DFT-LDA run on Ga3Sc4Ge (Pmm2), neutral Sc_Ga (site 1 of 3), 32-atom cell, from the pure elements (remark: doubtful: it includes the strain energy of another functional's geometry) finished: formation energy E_f = 2.06 eV
EAM (force field) run on Al2NiCo5 (Amm2) finished: volume per atom = 12.3 Å^3/atom
DFT-LDA run on Ruddlesden–Popper Ta2SrK2O7, F_O (site 1 of 3), 1 in 14 (remark: doubtful) finished: cell spin magnetic moment = 0.065 μ_B, maximum site-projected spin moment = 0.012 μ_B
TPSS run on Mo3ZrS6Te2 (P3m1) finished: D(E) averaged from about 0.4 eV below to about 0.4 eV above EF = 0.219 states/eV per atom
BEEF-vdW run on GaPd2Mg (Fm-3m), neutral Pd_Mg, 32-atom cell finished: D(E) averaged from about 0.4 eV below to about 0.4 eV above EF = 0.416 states/eV per atom
r2SCAN meta-GGA run on MoHfN2 (P-6m2), neutral B_i, 32-atom cell finished: D(E) averaged from about 0.4 eV below to about 0.4 eV above EF = 0.415 states/eV per atom
GAM run on (110) Ni2ZrSc surface (Fm-3m), 11.1 Å film finished: WF = 3.51 eV
DFT (PBEsol) run on AuCo2Sc5 (Fmmm), neutral V_Co (site 2 of 2), 32-atom cell, from the pure elements finished: formation energy E_f = 1.29 eV
HSE06 hybrid DFT run on YCuSi (P-6m2), (11-20) surface, 12.2 Å film finished: WF = 3.98 eV
PET-MAD-S 1.6 (machine-learned potential) run on MgPb3S4 (R-3m), (11-20) surface, 10.1 Å film finished: specific surface energy = 0.49 J/m2
r2SCAN meta-GGA run on AgLa2Si3 (Fmmm), Lu_La (next to 4 Ag and 8 Si), 1 in 8 finished: lattice parameter a = 8.369 Å, unit cell dimension b = 8.792 Å, cell length c = 14.47 Å, ⟨dNN⟩ (dopant site, 12-fold coordination) = 3.234 Å, change in cell volume per atom = -2.011 %
SCAN0 run on VHfO4 (P2/c), neutral Hf_V, 24-atom cell (remark: doubtful) finished: calculated maximum gap around the Fermi energy = 3.976 eV
PET-MAD-S 1.6 (machine-learned potential) run on Na2RbAs (Pmmn) (remark: doubtful: it relaxed to a cell whose proportions differ from the given one's by over 8%) finished: G_VRH = 8.89 GPa, VRH Young's modulus = 22.44 GPa, highest zone-center phonon frequency of the computed cell = 214.1 cm⁻¹, νH = 0.262, polycrystalline longitudinal sound velocity = 3.155 km/s, transverse acoustic velocity vT in polycrystalline form = 1.793 km/s
optB88-vdW run on Ti3SiC, (001) film, about 12 Å thick (on the ordered crystal's own axes), with Ta for the outermost Ti finished: WF = 4.43 eV
r2SCAN meta-GGA run on CuZrSi2 (P4/nmm), neutral Si_Cu, 32-atom cell finished: mean outward relaxation of the nearest neighbours around the defect = 0.025 Å, largest displacement magnitude among host-lattice atoms = 0.124 Å
HSE06+D3(BJ) run on ReWSSe3 (Pmn21), freestanding sheet, 1 layer (remark: doubtful: the cells may differ in a second way, such as a distortion that only some of them made, so their differences needn't come from the stated change) finished: WF = 4.41 eV
r2SCAN meta-GGA run on In2Pd4La, (101)-oriented film, about 9 Å thick (on the ordered crystal's own axes), with Cd for the outermost In finished: WF = 4.39 eV
BEEF-vdW run on BiAg5Sc6 (C2/m), Nb_Sc (next to 6 Ag, 2 Bi and 6 Sc), 1 in 12 (remark: doubtful: it includes the strain energy of another functional's geometry) finished: substitutional energy = 1.64 eV
HSEsol run on (110) LaMg4Ba3 surface (P4/mmm), 14.6 Å film finished: D(E) averaged from about 0.2 eV below to about 0.2 eV above EF = 0.918 states/eV per atom
MACE-MPA-0 (machine-learned potential) run on Mn2Se3 (R-3) finished: elastic constant C44 = 22.55 GPa, highest zone-center phonon frequency of the computed cell = 217.3 cm⁻¹, νH = 0.217, polycrystalline longitudinal sound velocity = 3.446 km/s, transverse acoustic velocity vT in polycrystalline form = 2.073 km/s, Debye characteristic temperature from elastic data = 247.8 K
rVV10 run on P2S3 (Pmn21), freestanding sheet, 4 layers finished: EA = 3.92 eV
r2SCAN+rVV10 run on (11-20) Ni2HfAs2 surface (P-3m1), 5.9 Å film finished: D(E) averaged from about 0.2 eV below to about 0.2 eV above EF = 0.597 states/eV per atom
r2SCAN+D3(BJ) run on RuS (P4/nmm) finished: volume per atom = 17.8 Å^3/atom
HSE06 hybrid DFT run on Ge2Sb4S3Te5 (Cm), Cu_Ge (site 2 of 2), 1 in 6 (remark: doubtful) finished: cell spin magnetic moment = 0.500 μ_B, maximum site-projected spin moment = 0.068 μ_B
TM run on Ti2MoAu (Fm-3m) finished: calculated band-gap energy = 0.00 eV
mTASK run on ZnMg2O3 (P42/mmc), In_Zn, 1 in 4 finished: maximum site-projected spin moment = 0.178 μ_B
HSE06 hybrid DFT run on Ga2Te5 (I4/m), Ir substituting for Ga, 1 in 8 finished: lattice parameter a = 7.992 Å, cell length c = 7.004 Å, ⟨dNN⟩ (dopant site, 4-fold coordination) = 2.602 Å, change in cell volume per atom = -2.120 %
HSEsol run on SnInAg14 (P4/mmm) finished: D(E) averaged from about 0.4 eV below to about 0.4 eV above EF = 0.249 states/eV per atom
DFT-LDA run on chalcopyrite AlAgTe2, Hg_Al, 1 in 8 finished: calculated maximum gap around the Fermi energy = 0.848 eV, calculated ε(lowest unoccupied) − ε(highest occupied) = 0.000 eV; vs measured: undoped AlAgTe2 (I-42d): band gap 2.3 eV
HSE06 hybrid DFT run on SrHfV2O8 (P-1), neutral V vacancy, 36-atom cell finished: mean outward relaxation of the nearest neighbours around the defect = -0.400 Å, largest displacement magnitude among host-lattice atoms = 1.723 Å
DFT (PBEsol) run on FeY2C2 (C2/m), neutral V_C (next to 1 Fe), 30-atom cell finished: D(E) averaged from about 0.4 eV below to about 0.4 eV above EF = 0.658 states/eV per atom, spin polarisation in the vicinity of the Fermi level = 4.23 %, cell spin magnetic moment = 2.552 μ_B, maximum site-projected spin moment = 0.648 μ_B
DFT (PBEsol) run on (010) Ba2SiO2S2 surface (P21/m), 15.1 Å film finished: EA = 2.32 eV